monoclinic zinc metastannate (space group C2/m, #12), (0 0 1) surface, 5.8 Å thick / DFT (LDA) / mean nearest-neighbor separation: 1.917 angstrom / film thickness measured between the outermost atomic centers: 4.672 angstrom / shortest interatomic distance: 1.862 angstrom
tetragonal Na3AsSe4 (space group P-42_1c, #114), (1 0 0) surface, 7.4 Å thick / DFT-PBE / mean nearest-neighbor separation: 2.586 angstrom / film thickness measured between the outermost atomic centers: 7.508 angstrom / shortest interatomic distance: 2.331 angstrom
trigonal InGaAlP3 (space group P3m1, #156), (11-20) surface, 4.0 Å thick / HSE06@PBE / electron affinity χ: 3.42 eV
orthorhombic Y2AlSi2 (space group Immm, #71), (1 0 0) surface, 4.1 Å thick / DFT-PBE (remark: doubtful) / density of states within about 0.2 eV of the Fermi energy: 0.476 states/eV per atom
1T-cobalt ditelluride, freestanding sheet, 2-layer / DFT (LDA) / density of states within about 0.2 eV of the Fermi energy: 0.607 states/eV per atom
scheelite-type yttrium arsenate, (0 0 1) surface, 8.4 Å thick / vdW-DF / theoretical bandgap energy: 3.88 eV
MgHgSeTe (space group R3m), Sb substituting for Te (next to 3 Hg and 1 Mg), 1 in 8 / DFT-r2SCAN / substitution energy: 1.08 eV
CuPt-ordered In0.5Ga0.5As, (11-20) surface, 6.2 Å thick / DFT-HSE06 / theoretical minimum direct band gap: 1.225 eV [experimental value: In0.5Ga0.5As (alloy, F-43m): band gap = 0.72 eV (polycrystal, 300 K, direct, n = 5e16 to 2.5e18 cm-3, photoconductivity)]
orthorhombic MgSiN2 (space group Pna21), (100) surface, 8.0 Å film / DFT-PBE / mean nearest-neighbor separation: 1.773 angstrom / film thickness measured between the outermost atomic centers: 6.390 angstrom / shortest interatomic distance: 1.651 angstrom
fluorite-type cobalt disilicide (space group Fm-3m, #225), (1 1 1) surface, 15.5 Å thick / LDA (VWN) (remark: doubtful: it includes the strain energy of another functional's geometry) / E_surf: 1.77 J/m^2
rhombohedral Cu6Hg3As4S12 (space group R3, #146) / DFT-r2SCAN (remark: doubtful: it includes the strain energy of another functional's geometry) / E_form: -0.27 eV/atom
tetragonal YTi2Ga4 (space group I4/mmm, #139) / DFT (LDA) / unit-cell edge length a: 6.619 angstrom / lattice parameter c: 5.328 angstrom / calculated density: 6.595 g cm⁻³ / mean nearest-neighbor separation: 2.661 angstrom / shortest interatomic distance: 2.618 angstrom [experimental value: a = 6.712, c = 5.484 Å (diffraction)]
beta-magnesium chloride, freestanding sheet, 3-layer / DFT-PBE / theoretical minimum direct band gap: 5.821 eV [experimental value: bulk MgCl2 (R-3m): band gap = 9.2 eV]
monoclinic Y2TaNbO8 (space group C2, #5), neutral Nb antisite on the Y site (site 2 of 2), 24 atoms/cell / DFT-PBE / mean radial shift ⟨Δr⟩ of the defect's first neighbours (negative if inward): -0.069 angstrom / maximum host-atom displacement: 0.101 angstrom
orthorhombic AgAu2 (space group Immm, #71), (0 1 0) surface, 4.1 Å thick / WC / density of states within about 0.2 eV of the Fermi energy: 0.310 states/eV per atom
monoclinic Li4Cd2SnGeS8 (space group Pm, #6) / DFT-PBEsol / theoretical bandgap energy: 2.07 eV